Simulation summary

We ran PBEsol on a (110) surface slab of Fe-Rh compound FeRh (≈11 Å thick, Fe → Zr substitution at the outermost Fe sites) and found that its net magnetization is 1.17 μB per atom.
When Sn<sub>Al</sub> (site 3 of 3) in Al<sub>5</sub>PAs<sub>4</sub> (space group I-4m2) (on 1 of 25 sublattice sites) is calculated with PBEsol, the lattice parameter a is 3.996 Å, the unit-cell parameter c is 28.20 Å, the ⟨d⟩ from the doped site to its 4 NNs is 2.603 Å and the relative change in volume per atom is 0.492 %.
When the (001) surface plane of zinc tantalum oxide (ZnTa<sub>2</sub>O<sub>6</sub>) (space group C2) (film thickness 5.8 Å) is calculated with PBE (remark: doubtful: it includes the strain energy of another functional's geometry), the specific surface energy is 1.02 J/m^2.
When ferroelectric LiNbO3 (space group R3c) is calculated with PBE, the mean atomic volume is 10.9 Å3/atom. In experiments on LiNbO3 (R3c), the volume is 10.62 Å³/atom (293 K, diffraction).
When the (0001) surface plane of Au-Ag compound AuAg<sub>3</sub> (space group P6<sub>3</sub>/mmc) (film thickness 9.4 Å) is calculated with RPBE, the workfunction is 4.29 eV.
When Ge<sub>2</sub>Sb<sub>4</sub>Se<sub>3</sub>Te<sub>5</sub> (space group Cm) is calculated with rev-vdW-DF2, the theoretical minimum vertical band gap is 0.405 eV.
When neutral V<sub>Te</sub> in a sheet of hafnium telluride (HfTe<sub>2</sub>) (hafnium-rich, 36 atoms/cell) is calculated with LDA (remark: doubtful: it includes the strain energy of another functional's geometry), the ΔE<sub>f</sub> is 1.43 eV.
We ran r2SCAN+D4 on Ba<sub>4</sub>F<sub>4</sub>I<sub>3</sub>Cl (space group I4mm) (remark: doubtful: it includes the strain energy of another functional's geometry) and found that its alloy formation enthalpy from the P4/nmm parent compounds BaFI and BaFCl is 18.22 meV atom⁻¹.
When neutral V<sub>In</sub> in beta-InSe (space group P6<sub>3</sub>/mmc) (supercell of 32 atoms) is calculated with PBE+D3(BJ) (remark: doubtful: the moment doesn't fit the electron count, so bands are partly filled on this k-mesh), the theoretical energy gap between occupied and unoccupied states is 0.000 eV.
We ran r2SCAN on hafnium zirconium platinum germanide (HfZrPt<sub>2</sub>Ge<sub>2</sub>) (space group P-4m2) (remark: doubtful: it includes the strain energy of another functional's geometry) and found that its alloy formation enthalpy from the F-43m parent compounds ZrPtGe and HfPtGe is -0.305 meV atom⁻¹.
We ran PBE+D3(BJ) on Hf<sub>3</sub>S<sub>3</sub>TeSe<sub>2</sub> (space group P31m) (remark: doubtful: the gap is so narrow that the bands may be inverted) and found that its hole effective mass (harmonic mean over directions) is 0.258 m_0.
We ran HSE06@PBE on a freestanding sheet of indium gallium selenide (InGaSe<sub>2</sub>) (space group P-3m1) (4-layer slab) and found that its theoretical E<sub>g</sub> is 1.25 eV.